First-principles data

At the r²SCAN (on a learned potential's structures, which DFT didn't relax again where its forces were small, with any size correction from that potential's own relaxations) level, Sr3Ta4O12F2 (R-3m) shows an activation barrier for oxygen vacancy migration in three dimensions of 2.11 eV. According to r²SCAN+rVV10, CuGaGeS4 (I-4) has a shear modulus G of 32 GPa and a Young modulus of 80 GPa. According to r²SCAN, MnNi3Ga (C2/c) has a degree of current spin polarization (negative when minority-spin dominated) of 0.00 %, a ħω_p (minimum over directions) of 1.99 eV, a highest Drude plasma frequency along any direction of 4.63 eV, a ρλ product of 13.3 10⁻¹⁶ Ω m², a ρλ along the best axis of 8.8 10⁻¹⁶ Ω m² and a highest ρλ among the transport axes of 37.5 10⁻¹⁶ Ω m². According to r²SCAN+rVV10, the (001) facet of LiCdBO3 (lithium cadmium borate) (P-1) has a semi-local DFT electron affinity (EA) of 3.12 eV and an E_vac − E_VBM (semilocal DFT) of 6.21 eV. At the r²SCAN level, YPd8 (I4/mmm) shows a computed energy gap of 0.00 eV. At the HSE level, zincblende beryllium selenide (F-43m) shows a computed energy gap of 3.50 eV. As measured, it has a band gap of 4.2 eV. At the r²SCAN+rVV10 level, Ta2CrB6 (P6/mmm) shows a particle elongation (Gibbs–Wulff construction) of 1, a flatness of the equilibrium crystal shape of 1.15, a Wulff-shape surface energy Σγ_hkl A_hkl/ΣA_hkl of 2.40 J/m^2, a formation energy of a 5 nm nanoparticle of -0.444 eV/atom and a degree of sphericity of the equilibrium crystal habit of 0.91. At the r²SCAN level, MnMoN2 (Pbcm) shows a computed energy gap of 0.61 eV. According to r²SCAN, MnPd3Cu4 (Pmm2) has a shear modulus G of 51 GPa and a Young modulus of 137 GPa. At the r²SCAN+rVV10 level, tetragonal KN3 (I4/mcm) shows a volume per atom of 15.8 A^3/atom. In experiments on it, the volume is 16.62 Å³/atom (diffraction). According to r²SCAN, a neutral O vacancy in Li2CuAlO4 (P2/m) has a net magnetic moment of the vacancy supercell relative to the pristine supercell of 2 μ_B. At the HSE06 with spin-orbit coupling where it matters, averaged at 300 K, over all directions level, Cu2ZnSiS4 (copper zinc silicon sulfide) (Pc) shows a ⟨m_h*⟩ (HSE06) of 1.49 m_0.